scheelite-type RbTcO4 (I41/a): calculated and measured properties

### Lattice constant a
| source | value | notes |
|---|---|---|
| DFT-PBEsol | 5.821 Å | calculated |
| measured | 5.758 Å | diffraction |
| measured | 5.762 Å | - |

### Volume
| source | value | notes |
|---|---|---|
| DFT-HSE06 | 19.57 Å³/atom | calculated |
| revPBE | 22.23 Å³/atom | calculated |
| PET-OMAD-S (machine-learned potential) | 18.58 Å³/atom | calculated |
| HSEsol | 18.43 Å³/atom | calculated |
| DFT-PBE | 19.88 Å³/atom | calculated |
| DFT-PBEsol | 18.49 Å³/atom | calculated |
| SevenNet-l3i5 (machine-learned potential) | 20.23 Å³/atom | calculated |
| DFT-r2SCAN | 18.68 Å³/atom | calculated |
| DFT (LDA) | 16.49 Å³/atom | calculated |
| SevenNet-0 (machine-learned potential) | 20.02 Å³/atom | calculated |
| PET-OMat-S (machine-learned potential) | 19.95 Å³/atom | calculated |
| measured | 18.70 Å³/atom | diffraction |

### Lattice constant c
| source | value | notes |
|---|---|---|
| DFT-PBEsol | 13.09 Å | calculated |
| measured | 13.54 Å | diffraction |
| measured | 13.543 Å | - |